Simulation summary

Ni2GaZn [#194] was studied in vdW-DF2, where its density of electronic states g(E) within roughly 0.2 eV on either side of the Fermi level equals 0.561 states/eV per atom. Within PBEsol, MgAgS2O6 [C2/m] is found to have a volume of 13 A^3/atom. VAl2W3 [P4/mmm] was studied in vdW-DF3-opt2, where its calculated bandgap equals 0.0 eV. CsCd4P2As [#123] was studied in r²SCAN, where its formation enthalpy equals -0.3 eV/atom. VPO5 [P4/nmm] was studied in GW (G₀W₀@HSE06), where its calculated direct band gap equals 4.438 eV. ZrO2 [#61] (with the lattice vectors of SnO2) was studied in HISS, where its calculated direct band gap equals 6.452 eV. In experiments on unstrained ZrO2 (monoclinic, P21/c), the smallest direct gap is 5.3 eV (electron energy loss spectroscopy). Ga3N2P [#119] was studied in HSE06 (remark: without LO-TO splitting), where its top zone-centre optical mode equals 611 cm-1. HgMoO4 [#15] was studied in PBEsol, where its static dielectric constant equals 13.